At the r2SCAN level, Cd₂PI [No. 156] shows an enthalpy of formation of -0.37 eV per atom. At the PET-OMat-S (machine-learned potential) level, SnCdTe₃ [No. 160] shows an enthalpy of formation of -0.19 eV per atom. At the r2SCAN level, the (110) facet of half-Heusler SnNiHf (4.3 Å thin film) shows a γ_surf of 1.88 J/m². At the HSE06@PBE level, a sheet of Ga2SeS [P3m1] (2 layers) shows a calculated minimum vertical band gap of 2.503 eV. According to PBEsol, the (001) facet of stishovite (SiO₂) (8.0 Å thin film) has a VBM depth below vacuum of 6.77 eV. As measured, SiO2 (amorphous) has an ionisation energy of 9.4 eV. At the PBE0@PBE level, an atomically thin sheet of WSeS [No. 12] (thickness of 2 layers) shows an electron affinity χ of 3.19 eV. According to r2SCAN, the (11-20) surface of MgHgSeTe [R3m] (11.1 Å film) has a VBM depth below vacuum of 5.58 eV. According to PBEsol, a neutral Al vacancy in InAlPSb [P3m1] (36-atom cell, from the pure elements) (remark: doubtful) has a formation energy of 2.38 eV. According to PBE, the (11-20) surface of wurtzite InN [P63mc] (7.2 Å film) has a VBM depth below vacuum of 5.35 eV. At the PBEsol level, Br substituting for O (4-fold site) in tetragonal SrTiO3 [I4/mcm] (4.17% Br) shows a lattice parameter along the a axis of 5.607 Å, a cell parameter along the c axis of 7.831 Å, a ⟨d⟩ from the doped site to its 2 NNs of 2.384 Å and a per-atom volume change ΔV/V0 of 4.521 %. At the PBE level, Brᵢ⁰ in CsCl-type CsBr [No. 221] (32-atom simulation cell) shows a net spin magnetic moment per cell of 1 μ_B and a maximum spin magnetic moment on a single atom of 0.394 μ_B. According to PBEsol, Ti_Nb in NbCuO₃ [No. 167] (1/8 substitution) has a lattice parameter along the a axis of 5.146 Å, a cell parameter along the c axis of 14.13 Å, a ⟨d⟩ from the doped site to its 6 NNs of 1.982 Å and a per-atom volume change ΔV/V0 of -0.950 %. At the PBEsol level, the (001) facet of η-Sn₄Au [No. 68] (9.8 Å thin film) shows a DOS within ~0.2 eV of EF of 0.484 states/eV per atom. According to PBE, the (11-20) facet of TaTiLaO₆ [No. 149] (5.3 Å thin film) has a VBM depth below vacuum of 6.95 eV. At the r2SCAN level, the (11-20) facet of Sn₂LiAs₂ [No. 166] (8.0 Å thin film) shows a DOS within ~0.2 eV of EF of 0.257 states/eV per atom. At the PBEsol level, the (11-20) facet of Co₂AsI [No. 187] (10.8 Å thin film) shows a γ_surf of 0.60 J/m². According to LDA, Ta₃Se₂S₂ [No. 8] has a calculated band-gap energy of 0.00 eV. At the r2SCAN level, Hg_Al in AlB₂P₃ [No. 36] (1/12 substitution) (remark: doubtful) shows a net spin magnetic moment per cell of 0.252 μ_B and a maximum spin magnetic moment on a single atom of 0.022 μ_B. According to SevenNet-l3i5+D3(BJ) (machine-learned potential), a neutral Bi vacancy in Bi2Te2Se [R-3m] (35-atom cell, from the pure elements) has a formation energy of 1.49 eV. At the WC level, matlockite-type BaFCl shows an average volume per atom of 22.8 A^3/atom. Experiment gives it a volume of 23.56 Å³/atom (diffraction). According to PET-OMAD-S (machine-learned potential), VTi₂CN₂ [No. 164] has a Voigt–Reuss–Hill shear modulus of 165.8 GPa, an E_Hill of 415.2 GPa, an elastic stiffness constant C11 of 494.4 GPa, an elastic stiffness constant C12 of 155.6 GPa, an elastic stiffness constant C13 of 188.4 GPa and an elastic stiffness constant C33 of 454.5 GPa. According to SevenNet-l3i5 (machine-learned potential), LaCu2InO4 [C2/m] has an enthalpy of formation of -1.70 eV per atom. According to PET-OMat-S (machine-learned potential), AlIn₄Sb₄As [No. 1] has an enthalpy of formation of -0.15 eV per atom. According to SevenNet-0 (machine-learned potential), the (001) facet of MnP-type PdSi (15.2 Å thin film) has a γ_surf of 1.13 J/m².